Calculated properties

Formula & Symmetry & Case & Functional & Result & experiment \\
\hline
B2 NiMn & - & under 10 GPa pressure & GGA-PBEsol & cell volume per atom 11 Å³/atom & NiMn (Pm-3m) at ambient pressure: volume = 13.23 Å³/atom (diffraction) \\
BaAuInAs2 & P3m1, #156 & - & MACE-MPA-0 (machine-learned potential) & second-order elastic constant C44 13.97 GPa; Hill-averaged Poisson ratio 0.307; longitudinal sound velocity v_l (polycrystalline) 3.083 km/s; transverse elastic wave velocity in the polycrystal 1.626 km/s; Debye temperature (elastic) 177.2 K & - \\